In the lab, MnPtSn (F-43m) shows an ordered moment of 3.52 μB (cubic half-Heusler, for Mn, 2 K, powder neutron diffraction). Calculations on half-Heusler MnPtSn (F-43m) with r²SCAN+SOC yield a near-Fermi-level density of states (DOS, window half-width ≈ 0.2 eV) of 0.524 states/eV per atom, a largest single-site spin moment (m_max) of 4.008 μB and a largest orbital moment magnitude on any atom of 0.012 μB.
Calculations on tetragonal Zr₂RuPt₃Si₄ (P-4m2) with r2SCAN meta-GGA yield a near-Fermi-level density of states (DOS, window half-width ≈ 0.2 eV) of 0.325 states/eV per atom.
Calculations on monoclinic Sn₄GeSiC₂ (Pm) with rMS-RPBEl yield a near-Fermi-level density of states (DOS, window half-width ≈ 0.2 eV) of 0.204 states/eV per atom.
Calculations on tetragonal Mo₂C (I4/mcm) with rev-vdW-DF2 yield a near-Fermi-level density of states (DOS, window half-width ≈ 0.2 eV) of 0.664 states/eV per atom.
Calculations on orthorhombic NiCu₃ (Pmm2) (in the unit cell of AuCu₃) with AM05 yield a near-Fermi-level density of states (DOS, window half-width ≈ 0.2 eV) of 0.641 states/eV per atom and an average vF of 3.972 10⁵ m/s.
With r2SCAN meta-GGA, we obtain for tetragonal LuNiGa₅ (P4/mmm) a near-Fermi-level density of states (DOS, window half-width ≈ 0.2 eV) of 0.346 states/eV per atom, a shear modulus (VRH average) of 50.82 GPa, a Hill-averaged Young's modulus of 129.1 GPa, a C11 of 183.9 GPa, a C12 of 32.39 GPa and a C13 of 58.83 GPa.
With r2SCAN meta-GGA, we obtain for hexagonal Na₂Cd₂GeSn (P-6m2) a near-Fermi-level density of states (DOS, window half-width ≈ 0.2 eV) of 0.310 states/eV per atom.
Calculations on cubic MnCo₇ (Fm-3m) (under biaxial strain of +2% in the (001) plane) with DFT-LDA yield a near-Fermi-level density of states (DOS, window half-width ≈ 0.2 eV) of 1.838 states/eV per atom, a spin polarization around the Fermi energy of 15.11 % and a largest single-site spin moment (m_max) of 1.393 μB.
With r²SCAN+D3(BJ), we obtain for tetragonal ordered In₀.₇₅Ga₀.₂₅As (I4/mmm) (at p = 0.5 GPa) a near-Fermi-level density of states (DOS, window half-width ≈ 0.2 eV) of 0.532 states/eV per atom.
With r2SCAN meta-GGA, we obtain for hexagonal Ba₆AlBiSb (P-6) a near-Fermi-level density of states (DOS, window half-width ≈ 0.2 eV) of 0.917 states/eV per atom.
Calculations on PdLi4 (Immm) with r2SCAN meta-GGA yield a near-Fermi-level density of states (DOS, window half-width ≈ 0.2 eV) of 0.310 states/eV per atom, a shear modulus (VRH average) of 11.80 GPa, a Hill-averaged Young's modulus of 31.14 GPa, a Poisson's ratio (Hill) of 0.319, a polycrystalline P-wave velocity of 4.005 km/s and a shear sound speed (polycrystalline) of 2.065 km/s.
Calculations on hexagonal Sr₂PtCu (P6₃/mmc) (under biaxial strain of -3% in the (0001) plane) with DFT (PBEsol) yield a near-Fermi-level density of states (DOS, window half-width ≈ 0.2 eV) of 0.697 states/eV per atom, an E_strain of 19.36 meV atom⁻¹ and an average in-plane stress (σxx + σyy)/2 (tensile > 0) of -3.528 GPa.
With r2SCAN meta-GGA, we obtain for tetragonal La₂Ni₂In (P4/mbm) (under biaxial strain of +2.4% in the (100) plane) a near-Fermi-level density of states (DOS, window half-width ≈ 0.2 eV) of 0.714 states/eV per atom, an E_strain of 6.206 meV atom⁻¹ and an average in-plane stress (σxx + σyy)/2 (tensile > 0) of 1.844 GPa.
Calculations on BaAuAg (C2/m) (-2.25% uniaxial strain along [100], other dimensions held) with r2SCAN meta-GGA yield a near-Fermi-level density of states (DOS, window half-width ≈ 0.2 eV) of 0.379 states/eV per atom, an E_strain of 3.494 meV atom⁻¹ and a uniaxial stress (tension positive) of -1.651 GPa.
With DFT (PBEsol), we obtain for hexagonal Y₃NiZn₂Al₃ (P-62m) a near-Fermi-level density of states (DOS, window half-width ≈ 0.2 eV) of 0.701 states/eV per atom.
With r²SCAN+rVV10, we obtain for AuSnBi (I4mm) a near-Fermi-level density of states (DOS, window half-width ≈ 0.2 eV) of 0.388 states/eV per atom and an average vF of 9.276 10⁵ m/s.
With BEEF-vdW, we obtain for orthorhombic Ge₅Si₄C (Imm2) a near-Fermi-level density of states (DOS, window half-width ≈ 0.2 eV) of 0.074 states/eV per atom.
With HSE12, we obtain for tetragonal WRu₈ (I4/mmm) a near-Fermi-level density of states (DOS, window half-width ≈ 0.2 eV) of 0.784 states/eV per atom.
Calculations on tetragonal Ti₂IrPtCu₂Al₂ (P-4m2) with r2SCAN meta-GGA yield a near-Fermi-level density of states (DOS, window half-width ≈ 0.2 eV) of 0.598 states/eV per atom.
With HSE06 hybrid DFT, we obtain for CdCoO2 (P4/nmm) (remark: not the ground state) a near-Fermi-level density of states (DOS, window half-width ≈ 0.2 eV) of 0.185 states/eV per atom, a spin polarization around the Fermi energy of -94.09 % and a largest single-site spin moment (m_max) of 2.584 μB.
Calculations on K2TaBr6 (Fm-3m) (+1.5% biaxial strain in the (001) plane, other dimensions held) with MS2 yield a near-Fermi-level density of states (DOS, window half-width ≈ 0.2 eV) of 1.042 states/eV per atom.
Calculations on Y2Mn3OsSi4 (P-4m2) with HISS yield a near-Fermi-level density of states (DOS, window half-width ≈ 0.2 eV) of 0.302 states/eV per atom, a spin polarization around the Fermi energy of -45.84 % and a largest single-site spin moment (m_max) of 4.228 μB.
With rVV10, we obtain for rhombohedral NiTe₂ (R-3m) a near-Fermi-level density of states (DOS, window half-width ≈ 0.2 eV) of 0.673 states/eV per atom and an average vF of 4.390 10⁵ m/s.
With HSE06 hybrid DFT, we obtain for CdSnN2 (I41/amd) a near-Fermi-level density of states (DOS, window half-width ≈ 0.2 eV) of 0.019 states/eV per atom.